First-principles data

AM05 gives Sn2Ni3In2 [C2/m, no. 12] a volume of 17.6 Å^3/atom.
AM05 predicts that BaSrCuO3 [Imm2] (remark: doubtful: it includes the strain energy of another functional's geometry) has an E_f of -2.16 eV per atom.
PET-OMat-S (machine-learned potential) predicts that Mg3Cd2Zn3Te8 [Cmm2] has a bulk modulus B_0 of 37 GPa.
DFT-LDA gives VTiBa2S6 [P-3m1, no. 164] ((11-20) biaxial strain, ε = +1.5%) a strain energy E_s of 3.614 meV per atom and a mean in-plane normal stress in the tension-positive convention of 1.882 GPa.
rSCAN gives In2GaAlS6 [P-6m2] a theoretical bandgap of 0.81 eV.
GGA-PBE predicts that ordered CuIn0.5Ga0.5O2 [Pnnm, no. 58] ((100) biaxial strain, ε = +1%) has a volume of 13.0 Å^3/atom.
HSE predicts that PbSiAs2 [R3m, no. 160] ((0001) biaxial strain, ε = +1.5%) (remark: doubtful: the step to a band edge, which was taken from another method's bands, may not hold here) has a theoretical bandgap of 0.31 eV.
GGA-PBE predicts that BiSnCuAu [P3m1, no. 156] ((11-20) biaxial strain, ε = +2%) (remark: without LO-TO splitting) has a highest Γ-point phonon frequency of 160 cm-1.
PET-OMat-S+D3(BJ) (machine-learned potential) gives ordered Mg0.5Zn1.5BeSe3 [P31m, no. 157] an elastic stiffness c44 of 26.20 GPa, a Poisson's ratio ν_H in the Hill approximation of 0.302, a longitudinal sound speed in the polycrystalline material of 4.723 km/s, a S-wave velocity of the polycrystalline material of 2.515 km/s and a θ_D^el of 303.3 K.
MACE-MPA-0 (machine-learned potential) gives GaIn5N6 [Cm, no. 8] (ε_[001] = +1.6%, uniaxial) a strain energy E_s of 1.691 meV per atom and a σ (uniaxial, tension positive) of 2.228 GPa.
PBEsol+SOC predicts that rock-salt NaBr [Fm-3m, no. 225] ((111) biaxial strain, ε = -0.75%) has a theoretical bandgap of 3.77 eV. Experiment gives unstrained NaBr (NaCl structure, Fm-3m) a band gap of 7.5 eV (approximate value).
r²SCAN gives thiospinel Cr2MnS4 (remark: not the ground state) a volume of 18.5 Å^3/atom. When it is measured, the volume is 18.45 Å³/atom (diffraction).
SevenNet-0 (machine-learned potential) gives HfTiSiGeO8 [I-4m2] an E_f of -2.68 eV per atom.
GGA-PBEsol gives AlLa3 [Pm-3m, no. 221] a density of electronic states g(E) within roughly 0.2 eV on either side of the Fermi level of 1.283 states/eV per atom, a mean Fermi speed of 3.359 10⁵ m/s, a VRH shear modulus G of 22.82 GPa, a Young's modulus (Voigt–Reuss–Hill average) of 58.26 GPa, an elastic stiffness c11 of 64.60 GPa and an elastic stiffness c12 of 32.87 GPa.
WC gives ordered In0.75Ga0.25 [Cmmm, no. 65] a density of electronic states g(E) within roughly 0.2 eV on either side of the Fermi level of 0.439 states/eV per atom.
CHGNet 0.3.0 (machine-learned potential) predicts that Nb2O5 [Pmmn, no. 59] (ε_[001] = -2%, uniaxial) has a lowest zone-centre optic mode frequency (negative when imaginary) of 14.64 cm-1.
HSE predicts that an ultrathin sheet of HfS2 has a VBM depth below vacuum of 6.90 eV.
rev-vdW-DF2 gives an ultrathin sheet of GeSc2Se2Te2 (in-plane strain: -1%, biaxial) a density of electronic states g(E) within roughly 0.2 eV on either side of the Fermi level of 0.287 states/eV per atom, a strain energy E_s of 1.445 meV per atom and an average in-plane stress (tensile positive) of -1.244 N/m.
PBE+D4 predicts that an ultrathin sheet of GaTe has a theoretical minimum direct band gap of 1.963 eV.
DFT-LDA gives SnZrBa2O6 [P4/mmm, no. 123] an elastic stiffness c33 of 333.0 GPa, an elastic stiffness c44 of 93.96 GPa, a Poisson's ratio ν_H in the Hill approximation of 0.238, a longitudinal sound speed in the polycrystalline material of 6.707 km/s, a S-wave velocity of the polycrystalline material of 3.932 km/s and a θ_D^el of 537.1 K.
GGA-PBEsol gives HfVS4 [Pc] a net spin moment of 0.17 μ_B/atom.
PET-OMat-S+D3(BJ) (machine-learned potential) gives VCl2 [C2/m, no. 12] ((001) biaxial strain, ε = +2.25%) (remark: doubtful: it relaxed to a cell whose proportions differ from the given one's by over 8%) a volume of 21.2 Å^3/atom.
GGA-PBEsol predicts that TiHfO4 [Cmmm] (on the lattice of SnHfO4) has a theoretical minimum direct band gap of 1.983 eV.
PW91 predicts that ordered Zr0.25Ti0.75Si0.75Ge0.25 [Pm, no. 6] ((010) biaxial strain, ε = -0.75%) has a density of electronic states g(E) within roughly 0.2 eV on either side of the Fermi level of 0.287 states/eV per atom.